Calculated properties

We ran r²SCAN on hexagonal LaBr3 and found that its high-frequency dielectric constant is 4.20.
We ran r²SCAN on GaGeTe [R-3m, #166] and found that its high-frequency dielectric constant is 10.51.
We ran r²SCAN on Ba2ZnO3 [Cmcm, #63] and found that its high-frequency dielectric constant is 3.98, its min ω_opt(Γ) is 29 1/cm, its wavenumber of the highest vibrational mode at the Brillouin zone center with TO–LO splitting is 649 1/cm and its mean polar phonon frequency is 30 1/cm.
In the lab, Bi2Te3 (R-3m) shows an electronic permittivity of 85 (single crystal, in the basal plane, infrared optics). We ran r²SCAN on Bi2Te3 [P-3m1] and found that its high-frequency dielectric constant is 19.90.
When cubic K3AlF6 is calculated with r²SCAN, the high-frequency dielectric constant is 1.91, the min ω_opt(Γ) is -83 1/cm and the wavenumber of the highest vibrational mode at the Brillouin zone center with TO–LO splitting is 668 1/cm.
When Cs4MgGe3Cl12 [R3m] is calculated with r²SCAN, the high-frequency dielectric constant is 4.04.
When Dy3CuGeS7 [P6_3, #173] is calculated with r²SCAN, the high-frequency dielectric constant is 7.13, the min ω_opt(Γ) is 46 1/cm, the wavenumber of the highest vibrational mode at the Brillouin zone center with TO–LO splitting is 438 1/cm and the mean polar phonon frequency is 131 1/cm.
When RbLiPdAs2 [Cmcm, #63] is calculated with r²SCAN, the high-frequency dielectric constant is 11.99, the min ω_opt(Γ) is 56 1/cm and the wavenumber of the highest vibrational mode at the Brillouin zone center with TO–LO splitting is 295 1/cm.
When KSnSb [P6_3mc, #186] is calculated with r²SCAN, the high-frequency dielectric constant is 9.81.
When NaAgSn2Te3 [R3m, #160] is calculated with r²SCAN, the high-frequency dielectric constant is 19.58.
We ran r2SCAN+U on BaAgCoF6 [F-43m] and found that its high-frequency dielectric constant is 2.74, its min ω_opt(Γ) is -42 1/cm and its wavenumber of the highest vibrational mode at the Brillouin zone center with TO–LO splitting is 627 1/cm.
We ran r²SCAN on Na2Sn2O3 [P1, #1] and found that its high-frequency dielectric constant is 4.83, its lowest optic-mode frequency ω_opt,min is 102 1/cm, its wavenumber of the highest vibrational mode at the Brillouin zone center with TO–LO splitting is 686 1/cm and its vibrational frequency of sodium moving in phase with its own copies is 184 1/cm.
When TaO(AsO4) [Pnma] is calculated with GGA-PBEsol, the high-frequency dielectric constant is 4.09, the min ω_opt(Γ) is 29 1/cm, the wavenumber of the highest vibrational mode at the Brillouin zone center with TO–LO splitting is 1005 1/cm and the mean polar phonon frequency is 94 1/cm.
When Li2ZrN2 [P-3m1, #164] is calculated with r²SCAN, the high-frequency dielectric constant is 6.81, the min ω_opt(Γ) is 199 1/cm, the wavenumber of the highest vibrational mode at the Brillouin zone center with TO–LO splitting is 694 1/cm, the lowest polar phonon frequency is 199 1/cm and the static birefringence is 3.46.
We ran r²SCAN on BaSiN2 [I-42d, #122] and found that its high-frequency dielectric constant is 5.60, its min ω_opt(Γ) is 83 1/cm, its wavenumber of the highest vibrational mode at the Brillouin zone center with TO–LO splitting is 1011 1/cm and its mean polar phonon frequency is 121 1/cm.
When Li6UO6 [R-3m, #166] is calculated with r²SCAN, the high-frequency dielectric constant is 3.04, the lowest optic-mode frequency ω_opt,min is 42 1/cm, the wavenumber of the highest vibrational mode at the Brillouin zone center with TO–LO splitting is 737 1/cm and the inverse effective dielectric constant (1/ε_∞ − 1/ε_0) is 0.178.
We ran r²SCAN on Ca(SCN)2 [C2/m, #12] and found that its high-frequency dielectric constant is 3.53.
We ran r²SCAN on LaAgO2 [R-3m] and found that its high-frequency dielectric constant is 4.48, its min ω_opt(Γ) is 84 1/cm and its wavenumber of the highest vibrational mode at the Brillouin zone center with TO–LO splitting is 615 1/cm.
When Cd(SCN)2 [P2_1/c, #14] is calculated with r²SCAN, the high-frequency dielectric constant is 3.45, the min ω_opt(Γ) is 42 1/cm and the wavenumber of the highest vibrational mode at the Brillouin zone center with TO–LO splitting is 2210 1/cm.
We ran r²SCAN on LiTi2N3 [Immm, #71] and found that its high-frequency dielectric constant is 13.23, its min ω_opt(Γ) is 136 1/cm, its wavenumber of the highest vibrational mode at the Brillouin zone center with TO–LO splitting is 731 1/cm and its mean polar phonon frequency is 156 1/cm.
We ran HSE on antiperovskite Mg3AsN and found that its high-frequency dielectric constant is 8.61, its min ω_opt(Γ) is 143 1/cm and its wavenumber of the highest vibrational mode at the Brillouin zone center with TO–LO splitting is 629 1/cm.
We ran r²SCAN on La2ZnO4 [Cmce, #64] and found that its high-frequency dielectric constant is 4.71, its min ω_opt(Γ) is 38 1/cm, its wavenumber of the highest vibrational mode at the Brillouin zone center with TO–LO splitting is 672 1/cm and its lowest polar phonon frequency is 49 1/cm.
When NaAlP2O7 [P2_1/c, #14] is calculated with r²SCAN, the high-frequency dielectric constant is 2.45.
When Cu2As3P [P-1, #2] is calculated with r²SCAN, the high-frequency dielectric constant is 18.36, the min ω_opt(Γ) is 61 1/cm and the wavenumber of the highest vibrational mode at the Brillouin zone center with TO–LO splitting is 361 1/cm.
When CuC4N3 [P21] is calculated with r²SCAN, the high-frequency dielectric constant is 3.93.
We ran r²SCAN on MgZrS2 [P6_3/mmc, #194] and found that its high-frequency dielectric constant is 12.82, its min ω_opt(Γ) is 84 1/cm and its wavenumber of the highest vibrational mode at the Brillouin zone center with TO–LO splitting is 421 1/cm.
When NaW2O6F [Cc] is calculated with r²SCAN, the high-frequency dielectric constant is 4.70, the lowest optic-mode frequency ω_opt,min is 43 1/cm, the wavenumber of the highest vibrational mode at the Brillouin zone center with TO–LO splitting is 1014 1/cm and the negative-permittivity bandwidth in the 770–1250 cm⁻¹ range is 108 1/cm.
When NaUVO6 [Cmcm, #63] is calculated with r²SCAN, the high-frequency dielectric constant is 3.96.
We ran r²SCAN on MgBe2Br6 [C2/m, #12] and found that its high-frequency dielectric constant is 3.39.
We ran r²SCAN on K2PdI4 [P4/mmm, #123] and found that its high-frequency dielectric constant is 3.58.
When LiZnVO4 [Cmcm, #63] is calculated with r²SCAN, the high-frequency dielectric constant is 4.03, the min ω_opt(Γ) is 111 1/cm, the wavenumber of the highest vibrational mode at the Brillouin zone center with TO–LO splitting is 960 1/cm, the lowest polar phonon frequency is 142 1/cm and the static birefringence is 0.98.
We ran r²SCAN on Na3InCl4 [R3m, #160] and found that its high-frequency dielectric constant is 3.50, its lowest optic-mode frequency ω_opt,min is 33 1/cm, its wavenumber of the highest vibrational mode at the Brillouin zone center with TO–LO splitting is 225 1/cm and its vibrational frequency of sodium moving in phase with its own copies is 111 1/cm.